Task: estimate the CHGNet 0.3.0 (machine-learned potential) result for GaSb (R-3m).
Answer: volume 30 Å³/atom

Task: estimate the rSCAN result for TiTaMo6 (P4/mmm) (at 1.5 GPa).
Answer: density of states within about 0.2 eV of the Fermi level 0.544 states/eV per atom

Task: estimate the PBE result for HfSi$_{2}$O$_{6}$ (C222, no. 21) (pressurized to 4 GPa).
Answer: volume 17 Å³/atom

Q: What does PBEsol give for InNaO (P4/mmm)?
A: The density is 5.139 g/cm³, the mean distance to the nearest neighbour is 2.269 Å, the lattice constant a is 3.344 Å, the lattice constant c is 4.444 Å and the mean distance from the Na site to its 2 nearest neighbours is 2.365 Å.

Q: What does r²SCAN+D4 give for CuAu-ordered GaP$_{0.5}$As$_{0.5}$?
A: The volume is 21 Å³/atom.

Task: estimate the PBE result for Pt$_{3}$Zn$_{3}$SiSn (Amm2, no. 38).
Answer: density of states within about 0.2 eV of the Fermi level 0.364 states/eV per atom

Q: What does WC give for FeNi$_{3}$GaAl$_{3}$ (P4mm, no. 99)?
A: The formation energy is -0.5 eV/atom.

Task: estimate the MACE-MPA-0 (machine-learned potential) result for V$_{2}$Si$_{3}$C$_{5}$ (P3m1, no. 156).
Answer: bulk modulus 177 GPa

Task: estimate the PBEsol result for LiCuSi (P$\bar{6}$2m, no. 189).
Answer: density of states within about 0.2 eV of the Fermi level 0.327 states/eV per atom, shear modulus (Hill average) 36.36 GPa, Young's modulus (Hill average) 95.65 GPa, elastic constant C11 148.2 GPa, elastic constant C12 87.04 GPa and elastic constant C13 47.71 GPa

Q: What does PBE0@PBE give for LiCl (I4/mmm, no. 139)?
A: The calculated smallest direct gap is 8.110 eV.
In experiments on LiCl (Fm-3m), the band gap is 9.4 eV.

Task: estimate the MACE-MPA-0 (machine-learned potential) result for Co$_{2}$ReGa (Fm$\bar{3}$m, no. 225).
Answer: formation energy 0.0 eV/atom

Q: What does CHGNet 0.3.0 (machine-learned potential) give for ScTaPb$_{2}$Ge$_{2}$ (C2, no. 5) ((100) biaxial strain, ε = +3%)?
A: The volume is 22 Å³/atom.

Task: estimate the PBEsol result for a sheet of WReS4.
Answer: work function 4.4 eV

Q: What does HSE06@PBE give for LiSbZr$_{2}$O$_{6}$ (C2/m, no. 12)?
A: The calculated smallest direct gap is 3.760 eV.

Task: estimate the PBE result for ordered Hf$_{0.5}$Zr$_{0.5}$SiO$_{4}$ (Amm2, no. 38).
Answer: mean electron effective mass 0.40 m_e

Q: What does rigid-ion Morse (force field) give for CoCr$_{2}$O$_{4}$ (F$\bar{4}$3m, no. 216) ((111) biaxial strain, ε = -2.25%)?
A: The volume is 10 Å³/atom.
When unstrained CoCr2O4 (Fd-3m) is measured, the volume is 10.34 Å³/atom (diffraction).

Task: estimate the mBJ result for ordered Hf$_{0.5}$Ti$_{0.5}$O$_{2}$ (I$\bar{4}$m2, no. 119) (ε$_{biax}$ = -2.4% in the (001) plane, all other strains zero).
Answer: calculated band gap 3.4 eV
In the lab, Hf0.5Ti0.5O2 (orthorhombic, Pbcn) shows an optical gap of 3.42 eV (film, as deposited, indirect allowed transition, XPS Hf:Ti 0.48:0.52, optical absorption).

Q: What does HSE06@PBE give for LuAlO$_{3}$ (R3c, no. 161)?
A: The calculated band gap is 7.0 eV.

Q: What does MEAM (force field) give for MnFeCo6 (P4/mmm) (remark: without LO-TO splitting)?
A: The highest zone-center phonon frequency is 274 cm-1.

Q: What does optB88-vdW give for Pt$_{2}$AgZn (Pmmm, no. 47)?
A: The transverse speed of sound in a polycrystal is 1.577 km/s and the elastic Debye temperature is 211.7 K.

Task: estimate the PET-OMAD-S (machine-learned potential) result for NaBiV$_{2}$O$_{7}$ (C2, no. 5).
Answer: lowest optical phonon at the zone centre (negative if imaginary) 86.49 cm⁻¹

Q: What does LDA give for RbNiF$_{3}$ (Pm$\bar{3}$m, no. 221)?
A: The volume is 12 Å³/atom.
In the lab, RbNiF3 (P63/mmc) shows a volume of 14.10 Å³/atom (diffraction).

Task: estimate the PBEsol result for α-Si$_{3}$N$_{4}$.
Answer: lattice constant a 7.774 Å, lattice constant c 5.635 Å, density 3.160 g/cm³ and mean distance to the nearest neighbour 1.732 Å
Measurements on it find a = 7.748 Å (α, X-ray diffraction) and a density of 3.2 g/cm³ (α, 300 K).

Task: estimate the optB86b-vdW result for ZrNbN$_{2}$ (P3m1, no. 156).
Answer: calculated band gap 0.0 eV

Task: estimate the PBEsol result for ZrTi3Si4 (Pm) (-1.2% uniaxial strain along [100]).
Answer: volume 15 Å³/atom

Q: What does PET-MAD-S 1.6 (machine-learned potential) give for InGaAl4N6 (Cm)?
A: The lowest optical phonon at the zone centre (negative if imaginary) is 110.9 cm⁻¹.

Task: estimate the MS2 result for Li$_{2}$TaSbO$_{6}$ (P4/m, no. 83).
Answer: hole mass (harmonic mean over directions) 1.559 m_e

Q: What does r²SCAN give for CrTaO$_{4}$ (Pmn2$_{1}$, no. 31) (moments aligned ferromagnetically)?
A: The largest spin moment on one atom is 2.342 μB.

Q: What does PBE+D3(BJ) give for ZnSnO$_{2}$ (P4mm, no. 99)?
A: The volume is 17 Å³/atom.

Q: What does revTPSS give for HgAgBrI (P3m1, no. 156)?
A: The calculated band gap is 0.0 eV.

Task: estimate the r²SCAN result for delafossite CuRhO$_{2}$ (R$\bar{3}$m, no. 166) (uniaxial [1$\bar{1}$00] strain of -0.8%).
Answer: mean transverse strain 0.223 %

Task: estimate the PBEsol result for NaFeN (P6$_{3}$mc, no. 186) ((10$\bar{1}$0) biaxial strain, ε = +1%).
Answer: energy relative to the unstrained cell 1.331 meV/atom and mean in-plane stress, positive in tension 1.679 GPa